A freestanding sheet of MoSnTe4 was studied in PBEsol, where its DOS near E_F (about ±0.2 eV) equals 0.680 states/eV per atom.

Within PET-MAD-S 1.6+D3(BJ) (machine-learned potential), C5H5Br2N (Pca21) (at 1.5 GPa) (remark: without LO-TO splitting) is found to have a highest Γ-point phonon frequency of 3233 1/cm.

Within r²SCAN, Ni5Co2Cu4 (Cm) is found to have a DOS near E_F (about ±0.4 eV) of 0.849 states/eV per atom, a spin polarization near the Fermi level of -63.70 % and a maximum site-projected spin moment of 2.075 μB.

Within PET-OMat-S (machine-learned potential), Co13Pd2 (P-1) (remark: without LO-TO splitting) is found to have a highest Γ-point phonon frequency of 254 1/cm.

NbPbS3 (Pm-3m) was studied in rMS-RPBEl, where its DOS near E_F (about ±0.2 eV) equals 0.378 states/eV per atom.

Within HSE06, Ga5NPAs3 (P1) (P1 order with 40% unlike pairs) is found to have a mean atomic volume of 19.6 Å3/atom.

Within SG4, AlGaSrSe4 (P4/nbm) is found to have an E_f of -1.11 eV/atom.

Ni3Cu3Fe (R3m) was studied in EAM (force field), where its softest optical mode frequency at q = 0 (negative if unstable) equals 50.82 1/cm.

SnSr3Te4 (Pmm2) (uniaxially strained by +2% along [001]) was studied in HSE06, where its unit-cell edge length a equals 4.623 Å, its unit cell dimension b equals 13.28 Å, its c-axis length equals 4.819 Å, its density equals 5.007 g/cc, its mean NN distance equals 3.241 Å and its minimum first-shell distance around Sn equals 3.057 Å.

tetragonal dichromium boride was studied in LDA, where its DOS near E_F (about ±0.2 eV) equals 0.856 states/eV per atom.

Within HSE06, 2H-CuAlO2 (P63/mmc) (+1.5% biaxial strain in the (10-10) plane) is found to have a computed bandgap energy of 3.30 eV.

Within EAM (force field), Pd5Pt2 (C2/m) ((001) plane strained biaxially by -1%) is found to have a mean atomic volume of 14.5 Å3/atom.

W2SO5 (P4mm) ([001]–[110] shear strain: +2.4%) was studied in TM (remark: doubtful: it relaxed to a cell whose proportions differ from the given one's by over 8%), where its energy relative to the unstrained structure equals -0.147 meV per atom and its σ_shear equals 0.106 GPa.

Within HSE06, Co4Ir2MoNb (Amm2) is found to have a computed bandgap energy of 0.00 eV.

RuKF2Cl2 (P4/mmm) was studied in vdW-DF-cx, where its computed bandgap energy equals 0.00 eV.

SnSi4C (P3m1) was studied in LDA, where its DOS near E_F (about ±0.4 eV) equals 0.212 states/eV per atom.

Within WC, K2ScInO4 (P-6m2) (+2% biaxial strain in the (0001) plane) is found to have a computed min. direct gap of 2.302 eV.

Zn12Cr (Im-3) was studied in HSE12s (remark: not the ground state), where its DOS near E_F (about ±0.4 eV) equals 0.287 states/eV per atom, its spin polarization near the Fermi level equals 2.77 % and its maximum site-projected spin moment equals 3.933 μB.

Within PBEsol, Cr2WNb (Fm-3m) is found to have a mean atomic volume of 13.8 Å3/atom.

Pt2TiHfS8 (P2/m) was studied in r²SCAN+D3(BJ), where its direction-averaged hole mass m_h (harmonic mean) equals 0.580 m_0.

W2SrBaO8 (I-4) was studied in r²SCAN, where its mean atomic volume equals 15.8 Å3/atom.

Within WC, Sc4Te3Se (Fm-3m) is found to have a DOS near E_F (about ±0.4 eV) of 0.772 states/eV per atom.

Within HISS, Sn2Pd2Sr (P4/nmm) is found to have a computed bandgap energy of 0.00 eV.

TiZrN2 (C2/m) (uniaxially strained by -4.5% along [100]) was studied in MS2, where its DOS near E_F (about ±0.2 eV) equals 0.368 states/eV per atom.

Within PET-MAD-S 1.6 (machine-learned potential), AlAu (P21/m) (remark: doubtful: it relaxed to a cell whose proportions differ from the given one's by over 8%) is found to have a G_H of 26.09 GPa, an E_VRH of 72.56 GPa, a Voigt-Reuss-Hill Poisson ratio ν_VRH of 0.391, a v_L (polycrystal) of 3.694 km/s, a speed of sound (shear waves, polycrystal) of 1.564 km/s and a Debye temperature from elastic constants of 203.0 K.

HgZnMg2SSe3 (Pm) was studied in HSEsol, where its computed bandgap energy equals 1.73 eV.

Ca5Bi2O2 (P4/mmm) was studied in MS2, where its photon energy at which the absorption coefficient reaches 10 μm⁻¹ equals 1.554 eV, its reflectivity R(λ = 589 nm) equals 32.34 %, its real part of the complex refractive index at 589 nm equals 3.329, its optical constant k at λ = 589 nm equals 0.970, its real part of the complex refractive index at 193 nm equals 1.214 and its optical constant k at λ = 193 nm equals 1.679.

Within MACE-MPA-0 (machine-learned potential), MgSb4O8 (P-1) is found to have a softest optical mode frequency at q = 0 (negative if unstable) of -157.6 1/cm.

Cs2SiS3 (C2/m) was studied in HSE06, where its minimum first-shell distance around S equals 2.071 Å and its longest S bond length in the first coordination shell equals 2.198 Å.

Within r²SCANh, ZnCdHg3S2Te3 (Pm) is found to have a computed min. direct gap of 0.220 eV.

Within r²SCAN+D3(BJ), C7H7ClN2S (P-1) (pressure: 2 GPa) is found to have a mean atomic volume of 10.0 Å3/atom. In the lab, C7H7ClN2S (P-1) at ambient pressure shows a volume of 11.51 Å³/atom (100 K, diffraction).

Within PET-OMat-S+D3(BJ) (machine-learned potential), SrCl2 (R-3m) is found to have a mean atomic volume of 30.1 Å3/atom. In experiments on SrCl2 (Fm-3m), the volume is 28.23 Å³/atom (diffraction).